ZrRu2 (space group P63/mmc) | r²SCAN | atomic volume: 16.4 Å³ per atom; vs observed: volume 16.23 Å³/atom (diffraction)
monoclinic CsRb5BaSi8O20 (space group Pc) | r²SCAN | modulus of rigidity: 18 GPa | modulus of elasticity in tension: 46 GPa